* LaGaOS2 [Pbcm]: HSE06 hybrid DFT calculated band gap 3.05 eV; vs observed: band gap = 3.0 eV (diffuse reflectance)
* MgZn4SeTe4 [R3m], at 4 GPa: r²SCAN+D4 calculated band gap 1.36 eV
* MgCd3SeTe3 [P3m1], uniaxial strain ε = +0.75% along [11-20]: HSE06 hybrid DFT calculated band gap 1.39 eV
* CuC2N3 [Cmcm], biaxially strained by -2% in the (001) plane: TPSS calculated band gap 2.45 eV